| compound | space group | case | functional | remark | result | observed |
|---|---|---|---|---|---|---|
| Zn2SeS | P-4m2 | - | r2SCAN meta-GGA | - | electronic dielectric permittivity εel (r2SCAN meta-GGA) 5.91 | - |
| RbYP2O7 | P21/c | - | r2SCAN meta-GGA | - | G-modulus 24 GPa; E 59 GPa | - |
| VCr2C2 | Cmcm | (130) surface | r2SCAN meta-GGA | - | surface formation energy 2.04 J/m2 | - |
| LiPbI3 | P21/m | - | r2SCAN meta-GGA | - | average volume per atom 40.7 Å3/atom | - |
| CuTi3O | Cmcm | - | r²SCAN+rVV10 | - | theoretical electronic band gap 0.00 eV | - |
| Rh7Ca3B2 | R-3m | - | r2SCAN meta-GGA | - | bulk elastic modulus 144 GPa | - |
| GaZn2O2N | Cmc21 | - | HSE06 hybrid DFT | - | theoretical electronic band gap 2.62 eV | - |
| Ba3Cd2Sn3 | Cmcm | - | r2SCAN meta-GGA | - | ΔHf -0.69 eV atom⁻¹ | - |
| (0 0 1)-oriented TlZn4Tb5 surface | P4/mmm | - | r2SCAN meta-GGA | - | surface formation energy 1.18 J/m2 | - |
| Mo2As3P | Cm | (20-1) surface | BEEF-vdW, on RPBE's structures | - | N adsorption energy (BEEF-vdW) 0.43 eV | - |
| Mo7TeF48 | Im-3m | - | HSE06+D3 | - | theoretical band-gap energy (incl. SOC) 6.22 eV; calculated density 2.76 g cm⁻³; energy above the lowest-energy combination of other phases 24 meV atom⁻¹ | - |
| (1 0 1)-oriented Ag12Ba surface | I4/mmm | - | r2SCAN meta-GGA | - | r2SCAN molecular adsorption energy of H2O -0.74 eV | - |
| chalcopyrite ZnGeSb2 | I-42d | (110) surface | r2SCAN meta-GGA | on (110), nearest to Ge and Zn | DFT-r2SCAN reaction barrier for N2 dissociation starting from the free molecule and clean surface 3.68 eV; TS energy for N2 bond scission calculated with the r2SCAN meta-GGA 3.680 eV | - |
| ZnTmCsTe3 | Cmcm | - | r²SCAN+rVV10 | 4f levels left out | theoretical electronic band gap 1.72 eV | - |
| Ta4Ba5O15 | P-3m1 | - | HSE06 hybrid DFT | - | average volume per atom 14.3 Å3/atom | volume = 14.29 Å³/atom (298 K, diffraction) |
| (0 1 0)-oriented CaB4S7 surface | Pmn21 | - | r2SCAN meta-GGA | - | E_vac − E_VBM 5.32 eV | - |
| Sn16ZnCa7O40 | Fmm2 | - | HSE06 hybrid DFT | - | theoretical electronic band gap 3.24 eV | - |
| CdNdCsTe3 | Cmcm | - | HSE06 hybrid DFT | 4f levels left out | theoretical lowest direct bandgap 2.23 eV; theoretical band-gap energy (incl. SOC) 1.91 eV | - |
| Pd5MnS | P4/mmm | - | r2SCAN meta-GGA | - | total magnetic moment per atom 0.00 μB per atom | - |
| La5Ge2C2 | Pnma | - | r²SCAN+rVV10 | - | average volume per atom 25.4 Å3/atom | La5Ge2C2 (Pbam): volume = 27.27 Å³/atom (diffraction) |
| Si24OSe47 | P1 | (01-1) surface | r²SCAN+rVV10 | - | surface formation energy 0.12 J/m2 | - |
| Ag4TeO5 | C2/c | - | HSE06 hybrid DFT | - | theoretical electronic band gap 1.00 eV | - |
| Bi2Ca3Te6 | R-3m | - | HSE06 hybrid DFT | - | theoretical lowest direct bandgap 1.22 eV | - |
| La3AsTe3 | P21/m | - | r²SCAN+rVV10 | - | bulk elastic modulus 38 GPa | - |
| Pt8RhRe2 | C2/m | - | BEEF-vdW | - | total magnetic moment per atom 0.00 μB per atom | - |
| K3NaSe2 | Ibam | (011) surface | r²SCAN+rVV10 | - | surface formation energy 0.38 J/m2 | - |
| (0001)-oriented chromium aluminum carbide MAX phase surface | P63/mmc | - | r2SCAN meta-GGA | on the Cr side of (0001), next to Cr | r2SCAN H2O* dissociation barrier 0.44 eV; TS energy for H2O bond scission calculated with the r2SCAN meta-GGA -0.501 eV; r2SCAN dissociative adsorption energy of H2O (adjacent fragments) -2.52 eV | - |
| Cu6ThSi2 | P4/mmm | - | r2SCAN meta-GGA | - | ΔHf -0.29 eV atom⁻¹ | - |
| In5TlSe7 | P21/m | - | r²SCAN+rVV10 | - | ΔHf -0.68 eV atom⁻¹ | - |
| IrPS | P213 | - | the study of doping limits (r²SCAN+rVV10, against HSE06's band edges) | - | n-type dopability limit below the conduction-band minimum (CBM) -0.14 eV; lowest Fermi level attainable by p-type doping, referenced to the VBM 0.25 eV | - |
| Rh (rhodium) | - | - | r2SCAN meta-GGA | - | mean energy for a set of vacant lattice sites 1.78 eV | - |
| LaRh2Sn | P63/mmc | - | r2SCAN meta-GGA | - | G-modulus 33 GPa; E 87 GPa | - |